Computed values

When thorium digermanide (ThGe₂) [Cmcm] is calculated with r2SCAN, the cell volume per atom is 23.6 Å³/atom. When La₅AcIn₂ intermetallic [I4/mmm] is calculated with isotropic Eliashberg theory in PBEsol, the superconducting T_c within the isotropic approximation to Eliashberg theory is 9.4 K. We ran a calculation of effective masses (r2SCAN on HSE06's structure, without spin-orbit coupling) on spinel cadmium orthosilicate and found that its hole effective mass in the lightest direction is 1.66 m0, its maximum eigenvalue of the hole effective-mass tensor is 1.66 m0, its energy separation to the next band at the valence band maximum is 0.00 eV, its minimum energy separation to the next conduction band for states near the CBM is 1.95 eV and its smallest energy separation to the next band among states near the valence band maximum is 0.00 eV. When Na₄BaAs₂Se [I4/mcm] is calculated with r2SCAN+rVV10, the heat of formation is -0.86 eV/atom. We ran r2SCAN on La2YbPb [P4/mmm] (remark: the magnetic order is undecided) and found that its magnetization M is 0.12 μB/atom. We ran isotropic Eliashberg theory in PBEsol on LaTh₂ intermetallic [P4/nmm] and found that its superconducting T_c within the isotropic approximation to Eliashberg theory is 2.5 K. We ran Boltzmann equation in PET-OMat (on a structure that the potential relaxed and DFT didn't) on SrNiCo2O6 [P-31m] (temperature: 300) and found that its MLIP-BTE mean free path Λ_50 at 50% thermal conductivity accumulation at room temperature is 18.1 nm. Measurements on K3ReO2(CN)4 (P-1) find a volume of 19.21 Å³/atom (diffraction). We ran r2SCAN+rVV10 on K₃ReO₂(CN)₄ [P1̄] and found that its cell volume per atom is 18.5 Å³/atom.